According to PBEsol, ScInO3 (space group #161) has a calculated band gap of 2.85 eV.

At the GLLB-SC level, zinc(II) oxide (ZnO) (space group #216) shows a calculated band gap of 2.11 eV. Experiment gives it a band gap of 3.27 eV (zinc blende).

According to HSE06+D3(BJ)-ATM, a (10-10)-oriented surface of Sc2InN3 (space group #164) (5.6 Å thick film) has a calculated band gap of 0.97 eV.

At the r²SCAN+rVV10 level, rhombohedral perovskite lanthanum gallate shows a calculated band gap of 4.48 eV. Experiment gives LaGaO3 (orthorhombic perovskite, Pnma) a band gap of 4.4 eV.

According to HSE06@PBE, a (11-20)-oriented surface of rosiaite-type calcium metaantimonate (7.9 Å thick film) has a calculated band gap of 3.43 eV. As measured, bulk CaSb2O6 (layered structure, P-31m) has a band gap of 3.6 eV.

According to PBEsol, a (11-20)-oriented surface of TaInSe2 (space group #187) (6.8 Å thick film) has a calculated band gap of 0.00 eV.

According to RPBE, a (11-20)-oriented surface of ordered Cd0.5Hg0.5S (space group #156) (8.4 Å thick film) has a calculated band gap of 1.38 eV.

At the PBEsol level, a sheet of ordered Hf0.5Ti0.5Se2 (space group #12) (2-layer) shows a calculated band gap of 0.00 eV.

At the PBE level, a (111)-oriented surface of cubic diamond (carbon) (hydrogen-terminated film, 4.1 Å thick) shows a calculated band gap of 3.03 eV. Measurements on bulk C (diamond, Fd-3m) find a band gap of 5.47 eV (300 K).

According to HSE06@PBE, the (010) surface of Tl3AsSe2S (space group Cm) (4.8 Å film) has a calculated band gap of 2.62 eV.

At the HSE06@PBE level, In2AlAs3 (space group #119) shows a calculated band gap of 0.98 eV.

At the HSE03 level, wurtzite indium(III) arsenide (space group #186) shows a calculated band gap of 0.33 eV. Experiment gives InAs (wurtzite, P63mc) a band gap of 0.48 eV (nanostructure, 10 K, polarized photocurrent spectroscopy).

According to PBEsol, a (110) film of tin (Sn) (thickness of about 10 Å, with substitution of the outermost Sn by In) has a calculated band gap of 0.00 eV.

According to rVV10, a sheet of Hf2ZrS2Se4 (space group #8) (2-layer) has a calculated band gap of 0.67 eV.

According to TPSS, MgO (space group Fm-3m) has a calculated band gap of 4.57 eV. When MgO (Fm-3m) is measured, the band gap is 7.8 eV.

At the r²SCAN level, a (11-20) film of CrNbC2 (film thickness ~7 Å, plane indexed on the ordered lattice, Zr replacing the outermost Cr atoms) (remark: doubtful) shows a calculated band gap of 0.00 eV.

At the PBEsol level, FeNiTlTeS (space group C2221) (remark: not the ground state) shows a calculated band gap of 0.00 eV.

According to PW91, a (001)-oriented surface of silicon-II (10.6 Å thick film) has a calculated band gap of 0.00 eV. In experiments on bulk Si (diamond-type), the band gap is 1.1 eV (indirect).

At the HSEsol level, a sheet of HfPtSSe3 (space group #8) (2-layer) shows a calculated band gap of 1.15 eV.

At the vdW-DF-cx level, the (010) surface of Sc2AlN3 (space group C2/c) (13.9 Å film) shows a calculated band gap of 0.41 eV.

According to HSE06, C4Si (space group #166) has a calculated band gap of 1.71 eV.

According to PBE, a (010)-oriented surface of BaGa2As2 (space group #14) (20.2 Å thick film) has a calculated band gap of 0.63 eV.

According to PBE, a (11-20) film of CoFe (thickness of about 9 Å, with substitution of the outermost Fe by Mn) has a calculated band gap of 0.00 eV.

According to SCAN, α-hafnium has a calculated band gap of 0.00 eV. In the lab, Hf (P63/mmc) shows a band gap of 0 eV (a metal, no gap).

According to PBE0@PBE, BiSbSTe2 (space group R3m) has a calculated band gap of 0.52 eV.

According to RPBE, the (100) surface of orthorhombic PtSi (space group Pnma) (11.3 Å film) has a calculated band gap of 0.00 eV. In the lab, bulk PtSi (B31, Pnma) shows a band gap of 0 eV (a metal, no gap).

According to HSE06@PBE, a sheet of 1T-hafnium diselenide (4-layer) has a calculated band gap of 1.12 eV. In the lab, bulk HfSe2 (CdI2 type, P-3m1) shows a band gap of 1.13 eV (indirect, optical absorption).

At the PBE level, a (100)-oriented surface of BaRhAgAs2 (space group #119) (8.9 Å thick film) shows a calculated band gap of 0.00 eV.

At the PBEsol+D3(BJ) level, a (100)-oriented surface of Al3As2Sb (space group #44) (6.2 Å thick film) (remark: doubtful: the gap is so narrow that the bands may be crossed or inverted) shows a calculated band gap of 0.09 eV.

According to PBE+D3(BJ), a sheet of ordered Hf0.5Ti0.5SSe (space group #10) (2-layer) has a calculated band gap of 0.00 eV.

According to HSE06@PBE, a (0001)-oriented surface of ilmenite-type magnesium metastannate (space group #148) (4.7 Å thick film) has a calculated band gap of 4.73 eV. In experiments on MgSnO3 (phase not stated), the optical gap is 3.38 eV (film, direct allowed, spray-deposited from 1:1 Mg:Sn solution, annealed at 500 C, Tauc plot).

According to HSE06@PBE, a (111)-oriented surface of cubic rubidium selenide (13.8 Å thick film) has a calculated band gap of 2.59 eV.